## WP(110) surface [I4_1md, no. 109], 4.5 Å thin film
DFT (PBEsol) results
surface formation energy: 2.08 J/m^2

## K2Ge2CS(11-20) surface [P3m1, no. 156], 5.2 Å thin film
PBE+D3(BJ) results
work function: 1.48 eV

## 2H-SiC(10-10) surface, H-passivated thin film, t = 10.7 Å
PBE+D3 results
valence band maximum below the vacuum level: 4.99 eV

## body-centered cubic Ta
revPBE+SOC results
D(E) averaged from about 0.2 eV below to about 0.2 eV above EF: 1.402 states/eV per atom
mean magnitude of the group velocity on the Fermi surface: 5.722 10⁵ m/s

## ZrHfO4 [P21/m], (010) surface, 3.4 Å film
MS2 results
valence band maximum below the vacuum level: 7.37 eV

## ReSTe [P6_3mc, no. 186]
PBE+D3(BJ) results
bulk modulus B0: 58 GPa

## ThB6 [Pm-3m, no. 221], Hf at the Th position (Hf_Th), 1 out of 4
LDA+SOC results
remark: doubtful
substitution energy E_sub: 3.24 eV

## BN, Ge at the N position (Ge_N) in a sheet, 1 out of 16
DFT (r2SCAN) results
CBM depth below vacuum: 4.36 eV

## Nb, (110) surface slab, about 12 Å thick, with vanadium in place of the outermost niobium
DFT (PBEsol) results
D(E) averaged from about 0.2 eV below to about 0.2 eV above EF: 1.439 states/eV per atom
spin polarization near the Fermi level: -13.89 %
maximum local spin moment: 1.068 μB

## B27 FeB(001) surface, 4.0 Å thin film
DFT-LDA results
remark: doubtful: it includes the strain energy of another functional's geometry
surface formation energy: 3.61 J/m^2

## Sc2TiSiO7(010) surface [Cm, no. 8], 13.2 Å thin film
DFT (PBE) results
CBM depth below vacuum: 2.56 eV

## Li2Ga2S3O [Pc, no. 7]
DFT (PBEsol) results
volume per atom: 17.2 A^3/atom

## BaSrCuO2Br [R3m]
DFT-LDA results
lattice parameter a: 4.084 Å
c: 28.22 Å

## TaNi2 [I4/mmm, no. 139], Ti at the Ta position (Ti_Ta), dopant: Ti, 11.1%
DFT (PBEsol) results
lattice parameter a: 3.126 Å
c: 7.794 Å
mean dopant–neighbour distance over the 10 closest atoms: 2.561 Å
change in average atomic volume: -0.597 %

## AuAg5 [P-3m1, no. 164], Cd at the Ag position (Cd_Ag) (site 2 of 3), 1 out of 20
DFT (PBE) results
D(E) averaged from about 0.4 eV below to about 0.4 eV above EF: 0.255 states/eV per atom

## MgTa2O6(001) surface [P4_2/mnm, no. 136], 9.2 Å thin film
DFT (PBEsol) results
CBM depth below vacuum: 4.99 eV

## AgCdVO4 [Pnma, no. 62]
DFT (PBE) results
theoretical widest band gap in the vicinity of the Fermi level: 1.862 eV
theoretical energy gap between occupied and unoccupied states: 1.862 eV

## MgHgSe2 [P3m1]
DFT-LDA results
ΔEf: -0.69 eV per atom

## beta-NaBH4(001) surface [P4_2/nmc, no. 137], 5.8 Å thin film
PET-OMat-S (machine-learned potential) results
surface formation energy: 0.12 J/m^2

## TiTa2W3 [P2/m], (100) surface, 11.2 Å film
DFT (PBEsol) results
work function: 3.89 eV

## β-Si3N4, neutral vacancy on the N sublattice (V_N) (site 2 of 2), 28-site supercell, μ_Si at the Si-rich limit
PET-OMat-S+D3(BJ) (machine-learned potential) results
defect formation energy: 2.98 eV

## Si3C2Ge [I-4m2], (100) surface, 4.9 Å film
DFT-LDA results
work function: 5.03 eV

## ScAlO3(11-20) surface [R3c, no. 161], 7.6 Å thin film
DFT (PBEsol) results
mean nearest-neighbor separation: 1.896 Å
z_max − z_min of the slab's atomic positions: 6.661 Å
shortest nearest-neighbor distance: 1.804 Å

## PtGe2 [Pnnm]
PET-OMat-S (machine-learned potential) results
volume per atom: 18.2 A^3/atom
lab value: volume = 17.39 Å³/atom (diffraction)

## TaMoN [P4/nmm], (100) surface, 4.6 Å film
DFT (r2SCAN) results
work function: 4.11 eV

## Ce3ZrO8 [Pm-3m]
DFT (r2SCAN) results
orientationally averaged effective hole mass (harmonic average): 2.015 mₑ
shear modulus (VRH average): 83.60 GPa
VRH Young's modulus: 220.9 GPa
maximum phonon frequency at Γ (simulation cell): 612.2 cm-1
Poisson's ratio (Hill): 0.321
longitudinal wave velocity of the polycrystalline aggregate: 6.770 km s⁻¹

## theta-Al2O3 [C2/m], (001) surface, 10.9 Å film
PBE+D3(BJ) results
CBM depth below vacuum: 3.96 eV
lab value: Al2O3 (phase not stated): electron affinity = 1 eV

## ScCuSi [P-62m], (10-10) surface, 16.4 Å film
DFT (r2SCAN) results
D(E) averaged from about 0.2 eV below to about 0.2 eV above EF: 0.250 states/eV per atom

## Ge3Si3N8 [Pm], S substituting for N (site 3 of 8), 1 in 16
DFT (PBEsol) results
substitution energy E_sub: 4.24 eV

## TiCrSi2(100) surface [Imm2, no. 44], 4.4 Å thin film
MACE-MPA-0 (machine-learned potential) results
surface formation energy: 1.89 J/m^2

## W4S3Te5 [Pm], Ta substituting for W (site 3 of 4), 25% Ta
DFT-LDA results
D(E) averaged from about 0.4 eV below to about 0.4 eV above EF: 0.370 states/eV per atom

## MgZrInC [P-6m2], neutral Mg-on-In antisite (next to 6 In and 6 Zr), 32-atom cell, from the pure elements
DFT (PBEsol) results
defect formation energy: 1.00 eV